Crystal; Symmetry; Case; lab value; Functional; Average volume per atom [Å³ per atom]
TiIr2Ni; I-4m2, tetragonal; -; -; DFT (PBEsol); 13
In4Ga3P5Bi2; R3m; -; -; PET-MAD-S 1.6 (machine-learned potential); 22
O1-NiO2; -; -; -; PET-OMAD-S+D3(BJ) (machine-learned potential); 10
Pd2CuGa; P4/mmm, tetragonal; -; -; mBEEF; 14
Au3InBi; P3m1, trigonal; under biaxial strain of +2% in the (0001) plane; -; OFR2; 23
AgCuGa2Te3Se; P1; P1 order with 50% unlike pairs; -; DFT (PBEsol); 27
Zn2Cd2S2SeTe; Ama2; -; -; Stillinger-Weber (force field); 25
C14H10Br4FeS9; P-1; -; volume 16.32 Å³/atom (296 K, diffraction); HSE06+D3(BJ); 16
Ga2YB2N5; R3m; -; -; DFT (r2SCAN); 10
Hf3Al; Pm-3n; -; -; DFT (r2SCAN); 20
In4Al3Sb7; R3m, rhombohedral; R3m configuration, 14% heteroatomic pairs; -; DFT (PBEsol); 32
Hg3Be4S3Te4; R3m, rhombohedral; -; -; DFT (r2SCAN); 24
PdSiTe; Pca21, orthorhombic; under biaxial strain of +1% in the (100) plane; -; DFT (r2SCAN); 21
Hf3B4; Immm; at 15 GPa; -; hybrid DFT (HSE06); 11
ordered Ga0.5Al0.5As; P3m1, trigonal; -; -; DFT (r2SCAN); 23
Nb5MnIr4; P4/mmm, tetragonal; -; -; HISS; 15